Calculated properties

* rock-salt scandium(III) nitride (Fm$\bar{3}$m): HSE06+D3 formation enthalpy -2.3 eV/atom [expt.: formation enthalpy = -75 kcal/mol, or -1.63 eV/atom (298 K)]
* scheelite-type barium tungsten oxide (I4$_1$/a), single point on the r2SCAN geometry: DD-r2SCANH with spin-orbit coupling calculated bandgap 7.9 eV
* calcite-type iron(III) borate (R$\bar{3}$c), structure from r2SCAN with a Hubbard U correction: LC-ωPBE calculated min. direct gap 9.10 eV
* RuSe2 (Pa-3), on the r2SCAN structure: DD-r2SCANH with spin-orbit coupling calculated min. direct gap 1.06 eV
* zinc-blende gallium monophosphide: GGA-PBEsol formation enthalpy -0.4 eV/atom [expt.: formation enthalpy = -0.529 eV/atom (sphalerite, 298 K, dissociation pressure)]
* cubic vanadium(III) nitride: DFT-LDA longitudinal velocity of sound 9.66 km/s, S-wave velocity V$_S$ 5.26 km/s, Debye temperature 855 K [expt.: Debye temperature = 420 K (B1, calorimetric, computed per mole of metal atoms only, low-temperature specific heat)]
* lithium iron(II) phosphate (Pnma), structure from r2SCAN with a Hubbard U correction: PBE0 calculated min. direct gap 4.98 eV
* SnGeS$_3$ (P2$_1$/c): HSE06+D3 calculated bandgap 2.1 eV [expt.: band gap = 2.23 eV]
* BaSnS$_2$ (P2$_1$/c), structure relaxed with r2SCAN+rVV10: QSGW calculated min. direct gap 3.31 eV [expt.: band gap = 2.4 eV (monoclinic)]
* α-SnSe (Pnma), on the r2SCAN+rVV10 structure: G0W0 from HSE06 calculated bandgap 1.4 eV [expt.: band gap = 0.88 eV (polycrystal, 95% dense, UV-Vis-NIR reflectance)]
* rhombohedral bismuth(III) iodide: vdW-DF-cx formation enthalpy -0.4 eV/atom [expt.: formation enthalpy = -150.7 kJ/mol (298 K)]
* calcium metastannate (Pnma): RPBE elastic tensor component C$_{33}$ 221 GPa, elastic tensor component C$_{44}$ 67.5 GPa, elastic tensor component C$_{66}$ 82.2 GPa